DFT results

When ZrPtO4 (I41md, No. 109) is calculated with HSEsol, the cell volume per atom is 12 Å³/atom.
We ran r²SCAN on Mg2ZnO3 (Cc, No. 9) (biaxially strained by -1.2% in the (001) plane) and found that its static relative permittivity is 6.
When Cs2HgPbS4 (C2, No. 5) is calculated with DFT-LDA, the formation energy from the elements is -0.7 eV/atom.
We ran SCAN+rVV10 on zinc peroxide (ZnO2) (Pa-3, No. 205) and found that its cell volume per atom is 10 Å³/atom.
We ran GGA-PBEsol on Rb2PdCl3Br (Amm2, No. 38) and found that its formation energy from the elements is -1.4 eV/atom.
We ran r²SCAN on AlGaS3 (Cc, No. 9) and found that its D_calc is 2.922 g/cm³, its average nearest-neighbor distance is 2.231 Å, its a-axis length is 11.26 Å, its b is 6.453 Å, its length of lattice vector c is 7.063 Å and its conventional unit cell angle β is 121.3 deg.
When CoPdZn10 (C2/m, No. 12) is calculated with HISS, the calculated energy gap is 0.0 eV.
When PNSe (P32, No. 145) is calculated with GGA-PBEsol, the formation energy from the elements is 0.0 eV/atom.
When Al (Fm-3m) (-1.2% uniaxial strain along [111]) is calculated with LAK, the cell volume per atom is 16 Å³/atom. Experimentally, unstrained Al (Fm-3m) has a volume of 16.60 Å³/atom (diffraction).
When Cs2ThAu2Se4 (C2/m) is calculated with GGA-PBEsol, the cell volume per atom is 32 Å³/atom.
When In2PAs (R3m, No. 160) is calculated with PET-MAD-S 1.6 (machine-learned potential) (remark: without LO-TO splitting), the top zone-centre optical mode is 321 cm⁻¹.
We ran HSE on NbRh3 (Pm-3m, No. 221) (-3% biaxial strain parallel to (111), zero out-of-plane strain) and found that its density of states within about 0.2 eV of the Fermi energy is 0.338 states/eV per atom, its ⟨v_F⟩ is 7.378 10⁵ m/s, its strain energy is 63.79 meV atom⁻¹ and its avg. in-plane stress (+ = tension) is -25.96 GPa.